Within GGA-PBEsol, AlReTi₂ (Fm-3m) is found to have a formation energy of -0.42 eV/atom. Within r2SCAN+U, Mn₄Y₈Ba₅O₂₁ (I4/m) is found to have a V/N of 14.6 Å³ per atom. GaRhTi₆ (F4₁32) was studied in r²SCAN, where its magnetization M equals 0.00 μB per atom. Within r²SCAN, Ga₂InTlN₄ (I-42m) is found to have a density of 7.75 g cm⁻³, an E_hull (compound itself excluded from the hull) of 290 meV atom⁻¹ and a cohesive energy per atom of 3.71 eV/atom. a (010)-oriented In₄Pd₅Ti surface (Cmmm) was studied in r²SCAN, where its specific surface energy equals 0.83 J/m^2. RhAlGa₂O₆ (P2₁/m) (carriers: electrons) was studied in HSE, where its minimum eigenvalue of the electron effective mass tensor at the HSE06 level equals 0.66 mₑ, its assured electron density-of-states effective mass (HSE06) equals 2.80 mₑ, its n-type Fermi surface complexity factor Nv*K* from HSE06 equals 4.6, its assured Nv*K* for electrons (HSE06) equals 4.6, its minimum vertical separation between the two lowest conduction bands near the CBM (HSE06) equals 0.04 eV and its HSE06 minimum same-k energy spacing from the lowest conduction band to the next near the conduction band minimum (up to 5 eV) equals 0.04 eV. a (001)-oriented BeMn₁₁MgCa₅P₁₂ surface (P1) was studied in r²SCAN (remark: may be polar), where its specific surface energy equals 1.49 J/m^2. OsCo₂Sc₁₂Si₂Sb (Immm) was studied in r²SCAN, where its largest local moment equals 0.58 μ_B, its magnetisation μ0M equals 0.00 T and its energy advantage of parallel spin alignment over the best alternative arrangement equals -4.9 meV per magnetic atom. Within r²SCAN, Hf₅Sc₁₈SrN₂₄ (I4/mmm) is found to have a V/N of 11.6 Å³ per atom. Within r²SCAN, Ag₇PSe₆ argyrodite is found to have a V/N of 22.7 Å³ per atom. When it is measured, the volume is 22.32 Å³/atom (293 K, diffraction). Sc3Si2 (P4/mbm) (elements: metals) was studied in r²SCAN, where its lowest E_f (antisite pair) equals 3.60 eV. Within the study of a defect in HSE06 (with r2SCAN+rVV10's lattice and size correction), a substitutional fluorine impurity at the oxygen site in Re₂V₄Ti₄O₂₅ (P-1) is found to have a HSE06 dopant donor ionization energy EC − ED of 1.01 eV and an ionisation energy of the defect's deepest level with respect to the nearer band edge (HSE06) of 1.01 eV. AlZnRbF₆ (Pnma) was studied in HSE, where its calculated Eg equals 7.65 eV. WCa₂TeO₈ (P2/c) was studied in r²SCAN, where its density equals 5.24 g cm⁻³, its E_hull (compound itself excluded from the hull) equals 15 meV atom⁻¹ and its cohesive energy per atom equals 5.50 eV/atom. Within r2SCAN+U+rVV10, Co₃TeO₆ (R3) is found to have a formation energy of -1.28 eV/atom. Within an optimally tuned hybrid (PBE-based, with a spin-orbit correction), In₂SiO₅ (Pnnm) is found to have a calculated Eg^dir − Eg (optimally tuned hybrid) of 0.15 eV.